Simulation summary

With PBE, we obtain for Co2Mn3O5 (R-3m) (biaxially strained by -0.75% in the (11-20) plane) a net magnetic moment μ of 1.83 μB per atom.

With LAK, we obtain for CuInTe2 (C2/m) a density of states within about 0.2 eV of the Fermi energy of 0.608 states/eV per atom and a Fermi-surface average of v_F of 5.557 10⁵ m/s.

Calculations on ordered Hf0.25Zr0.5Ti0.25S2 (Pmm2) with SCAN (remark: doubtful) yield a density of states within about 0.4 eV of the Fermi energy of 0.285 states/eV per atom and a spin polarization around the Fermi energy of 24.25 %.

When unstrained Cu2SnS3 (Cc) is measured, the volume is 20.11 Å³/atom (diffraction). With PBEsol, we obtain for monoclinic dicopper tin trisulfide (biaxially strained by -1% in the (001) plane) a V/N of 19.4 Å³/atom.

With rev-vdW-DF2, we obtain for calcium chloride (R-3m) (remark: without LO-TO splitting) a top zone-centre optical mode of 233 cm^-1.

With LDA, we obtain for Fe4Co3Pd (Im-3m) a minimum optical phonon frequency ω_min at the Γ point (imaginary modes negative) of -117.1 cm^-1.

Calculations on GeO6Si2 (C2) with LDA yield a computed electronic band gap of 4.41 eV.

With GFN1-xTB (tight binding), we obtain for ordered Ga0.5Al0.5P (P-4m2) a V/N of 22.0 Å³/atom.

Calculations on Al2CoCu (R3m) (biaxially strained by +3% in the (10-10) plane) with EAM (force field) yield a strain energy of 10.01 meV atom⁻¹ and a half-trace of the in-plane stress tensor (compression negative) of 3.552 GPa.

With PBE+D3(BJ), we obtain for NbSe4W (C2/m) (biaxially strained by +2% in the (100) plane) a lattice constant a of 25.71 Å, a lattice constant b of 3.420 Å, a cell parameter along the c axis of 5.919 Å, a density of 7.770 g/cc, an avg. NN distance r_NN of 2.558 Å and a minimum first-shell distance around Se of 2.544 Å.

Calculations on a freestanding sheet of ordered W0.5Mo0.5Te2 (strained -0.8% along both in-plane axes) with PW91 yield a computed min. direct gap of 1.117 eV.

Calculations on cadmium germanium nitride (P3m1) (+3% (0001) biaxial strain, out-of-plane dimension fixed) with LDA yield a density of states within about 0.2 eV of the Fermi energy of 0.145 states/eV per atom, a strain energy of 19.82 meV atom⁻¹ and a half-trace of the in-plane stress tensor (compression negative) of 7.578 GPa.

Calculations on Co6Ge6Mg (P6/mmm) (biaxially strained by +0.5% in the (10-10) plane) with SevenNet-0 (machine-learned potential) yield a strain energy of 0.509 meV atom⁻¹ and a half-trace of the in-plane stress tensor (compression negative) of 1.231 GPa.

Calculations on SeTeZr (P-6m2) (cell parameters taken from WSeTe) with PBE+D3(BJ) yield an avg. NN distance r_NN of 2.758 Å and a mean bond length between the Zr site and its 6 nearest neighbours of 2.758 Å.

With PBE, we obtain for SeTeTi (P-3m1) (cell parameters taken from MoSeTe) a density of states within about 0.2 eV of the Fermi energy of 0.831 states/eV per atom.

With PBE, we obtain for HfN4Si2 (P21/m) a computed min. direct gap of 2.308 eV.

With r2SCAN, we obtain for ordered Ta0.5Nb0.5P (P-6m2) (pressure: 4 GPa) a minimum optical phonon frequency ω_min at the Γ point (imaginary modes negative) of 191.3 cm^-1.

Calculations on Ge2Si3C3Sn2 (R3m) (+1% biaxial strain in the (0001) plane) with PBEsol (remark: doubtful: the k-mesh, or the interpolation on it, may be too coarse) yield a density of states within about 0.2 eV of the Fermi energy of 0.080 states/eV per atom.

With r2SCAN, we obtain for Al3BN4 (Cmc21) a computed electronic band gap of 4.39 eV.

With SCAN, we obtain for ordered TaZr0.5Ti0.5O4 (Pmm2) (remark: doubtful: it includes the strain energy of another functional's geometry) a ΔE_f of -3.08 eV per atom.

Experimentally, MgO (Fm-3m) has a bulk modulus of 159.9 GPa. With PET-MAD-S 1.6 (machine-learned potential), we obtain for wurtzite magnesium oxide a B_0 of 115 GPa.

With PBEsol, we obtain for Mg7PbSe6Te2 (Amm2) (-1.2% uniaxial strain along [001]) a lattice constant a of 4.352 Å, a lattice constant b of 17.55 Å, a cell parameter along the c axis of 12.22 Å, a density of 3.935 g/cc, an avg. NN distance r_NN of 2.615 Å and a minimum first-shell distance around Se of 2.549 Å.

Calculations on a freestanding sheet of SSeW (strained -0.75% along both in-plane axes) with GFN1-xTB (tight binding) (remark: without LO-TO splitting) yield a top zone-centre optical mode of 426 cm^-1.

With r2SCAN, we obtain for ordered Si0.5Ge0.5 (P-3m1) a V/N of 21.3 Å³/atom.

With PBE, we obtain for Si2Sn (P-3m1) a V/N of 25.3 Å³/atom.

With r2SCAN, we obtain for cubic perovskite calcium stannate (remark: doubtful) a hole conductivity effective mass (directional harmonic mean) of 1.062 mₑ.

With LDA, we obtain for ordered Hg0.5Zn0.5S (P3m1) a ΔE_f of -0.53 eV per atom.

With LDA, we obtain for O8TiV3 (P2/m) (remark: doubtful: it includes the strain energy of another functional's geometry) a ΔE_f of -2.85 eV per atom.

In the lab, HgTe (F-43m) shows a volume of 33.85 Å³/atom (diffraction). Calculations on mercury telluride (F-43m) with optB88-vdW yield a V/N of 37.7 Å³/atom.

With PBE, we obtain for C2TaZr (P4/mmm) a ΔE_f of -0.80 eV per atom.

With PBEsol, we obtain for dinickel germanide (P63/mmc) (cell parameters taken from Pt2Ge) an avg. NN distance r_NN of 2.564 Å and an average first-shell bond length around the Ni site of 2.791 Å.

Calculations on Ir3Nb (Pm-3m) (pressure: 7.5 GPa) with LDA yield a density of states within about 0.2 eV of the Fermi energy of 0.386 states/eV per atom, a Fermi-surface average of v_F of 6.300 10⁵ m/s, a polycrystalline shear modulus in the Voigt-Reuss-Hill approximation of 238.5 GPa, a VRH-averaged elastic modulus E of 596.3 GPa, a single-crystal elastic constant C11 of 631.8 GPa and a single-crystal elastic constant C12 of 280.4 GPa.